Calculated properties

formula & symmetry & case & observed & functional & mean atomic volume [Å^3/atom] \\
\hline
AlBN2 & P-6m2 & - & - & vdW-DF-cx & 12.7 \\
GeSb$_2$Se$_4$ & R$\bar{3}$m & - & - & vdW-DF-C09 & 24.6 \\
Zn$_5$S$_2$Se$_2$Te & R3m & +1.6% biaxial strain in the (0001) plane & - & Stillinger-Weber (force field) & 23.3 \\
y-Y$_2$Si$_2$O$_7$ & - & -1% uniaxial strain along [100] & unstrained Y2Si2O7 (P21/m): volume = 12.79 Å³/atom (diffraction) & PET-OMat-S (machine-learned potential) & 13.2 \\